DFT results

cubic LiH [No. 225] by B3LYP -> static k value 16.3; vs experimental value: static permittivity = 13.2 (298 K, 6Li isotope)
orthorhombic GeS by HSE06+D3 (remark: D3 may have made this false) -> static k value 17.4; vs experimental value: static permittivity = 25.1 (along c)
Ba3NiSb2O9 [P63mc] by r2SCAN+D4, with PBEsol+U's ε∞ -> static k value 18.2; vs experimental value: Ba3NiSb2O9 (P63/mmc): static permittivity = 14 (ceramic, at 7.8 GHz)
T′-CuNd₂O₄ by r2SCAN+rVV10, with HSE06's ε∞ -> static k value 15.5; vs experimental value: static permittivity = 19.3 (single crystal, in the basal plane, 300 K, infrared reflectance)
YInO3 [P63cm] by HSE06 -> static k value 12.7; vs experimental value: static permittivity = 10 (295 K, impedance spectroscopy)
scheelite WSrO$_{4}$ [No. 88] by HSE06 -> static k value 8.9; vs experimental value: static permittivity = 7.9 (ceramic, microwave frequency)
α-GeSe by PBE -> static k value 22.1
BaY2ZnO5 [Pnma] by r2SCAN -> static k value 19.3; vs experimental value: static permittivity = 15.4 (ceramic, microwave frequency)
tetragonal GdLiF$_{4}$ [No. 88] by B3LYP -> static k value 8.0
CaFeSi2O6 [C2/c] by revPBE -> static k value 11.0; vs experimental value: static permittivity = 8.99 (hedenbergite, diopside type)
hambergite (Be$_{2}$BO$_{4}$H) by BLYP -> static k value 4.8
cubic MoNa$_{2}$O$_{4}$ [No. 227] by HSEsol -> static k value 6.2; vs experimental value: static permittivity = 4.1 (α, ceramic, at 13.394 GHz, sintered at 660 °C)